First-principles data

* MgK2SiSe4 (I-42m): mBEEF E_form -1.02 eV/atom
* MgCo6As4 (P-6m2): r2SCAN (remark: doubtful: it includes the strain energy of another functional's geometry) E_form -0.17 eV/atom
* C4N5Se3 (P-1): rVV10 E_form 0.45 eV/atom
* In2B2Al3Sb7 (R3m): PET-OMat-S (machine-learned potential) E_form 0.19 eV/atom
* Ni-Cd compound NiCd6 (R-3m): PET-OMat-S (machine-learned potential) E_form 0.09 eV/atom
* Rh-Ni-Cu compound Rh3Ni2Cu (P3m1): PBEsol E_form 0.09 eV/atom
* ordered W0.2Mo0.8 (C2/m): RPA@r2SCAN E_form 0.00 eV/atom
* Sr2CuNi3P4 (P-4m2): r2SCAN E_form -0.78 eV/atom
* Mg-Li-Ag compound Mg3LiAg2 (P4/mmm): LDA (remark: doubtful: it includes the strain energy of another functional's geometry) E_form -0.21 eV/atom
* In6CN2 (C2/m): vdW-DF3-opt1 E_form 0.36 eV/atom
* Ca3Sn2GeF18 (R32): PET-MAD-S 1.6 (machine-learned potential) E_form -3.31 eV/atom
* TaSi5C6 (P-4m2): SCAN (remark: doubtful: it includes the strain energy of another functional's geometry) E_form -0.15 eV/atom
* ordered Mg0.2Hg0.8S0.6Te0.4 (R3m): PET-OMat-S (machine-learned potential) E_form -0.25 eV/atom
* Co-Ag-Cu compound CoAg4Cu3 (P3m1): PBEsol E_form 0.20 eV/atom
* niobium monoselenide (P4/nmm): RPA@r2SCAN E_form -0.64 eV/atom
* Sc5BSn3 (P63/mcm): SevenNet-0 (machine-learned potential) E_form -0.71 eV/atom
* gold copper tin telluride Au2CuSnTe4 (I-42m): optB88-vdW (remark: doubtful: it includes the strain energy of another functional's geometry) E_form -0.06 eV/atom
* Lu-Hf-Zn-Al compound Lu3HfZn2Al6 (R3m): PBEsol E_form -0.44 eV/atom
* SiPdGe (Pnma): PET-OMat-S (machine-learned potential) E_form -0.16 eV/atom
* copper germanium selenide (Cc): r2SCAN E_form -0.30 eV/atom; vs expt.: formation enthalpy = -173.9 kJ/mol (powder, 298 K, EMF with a solid Cu+ electrolyte)
* fluorite-type SiO2 (Fm-3m): MACE-MPA-0 (machine-learned potential) E_form -1.82 eV/atom; vs expt.: SiO2 (phase not stated): formation enthalpy = -911 kJ/mol (298 K, crystalline)
* CsB3S5 (P1): BLYP+D3(BJ) (remark: doubtful: it includes the strain energy of another functional's geometry) E_form -0.95 eV/atom
* Zr-Cu compound ZrCu8 (I4/mmm): r2SCAN E_form 0.05 eV/atom
* Mg-Gd-Pd compound Mg2GdPd (I4/mmm): PBEsol E_form -0.26 eV/atom
* MgTaRh2 (Fm-3m): RPA@PBEsol (remark: doubtful: it includes the strain energy of another functional's geometry) E_form -0.57 eV/atom
* AgCdSbSe2 (P21/m): HSE06 (remark: doubtful: it includes the strain energy of another functional's geometry) E_form -0.15 eV/atom
* Co2RhAl4 (R-3m): PBEsol E_form -0.62 eV/atom
* Sc-Re compound ScRe5 (C2/m): MACE-MPA-0 (machine-learned potential) E_form 0.06 eV/atom
* NbSn2S3Se3 (R3): r2SCAN+rVV10 E_form -0.67 eV/atom
* HfTaO4 (P-421m): r2SCAN E_form -3.29 eV/atom
* In4Al3As4Sb3 (R3m): PBEsol E_form -0.17 eV/atom
* silver copper fluoride AgCuF3 (Pm-3m): LDA E_form -1.54 eV/atom